Task: estimate the vdW-DF result for Ca substituting for Mg (next to 4 Mg and 12 Ni) in Mg3YNi8 (space group R3m) (1 in 12).
Answer: DOS near E<sub>F</sub> (about ±0.4 eV) 0.915 states/eV per atom

Q: What does PBEsol give for Sr<sub>2</sub>Pt<sub>2</sub>In (space group C2/c, monoclinic)?
A: The atomic volume is 24.5 A^3/atom.
Measurements on it find a volume of 24.86 Å³/atom (diffraction).

Task: estimate the HSEsol result for PbSbO2I (space group P21/m) (remark: doubtful).
Answer: conduction-band effective mass 0.69 mₑ

Task: estimate the PBEsol result for Cu<sub>2</sub>InSeS<sub>2</sub>(010) surface (space group Cc, monoclinic) (slab thickness = 5.8 Å).
Answer: surface energy 0.58 J m-2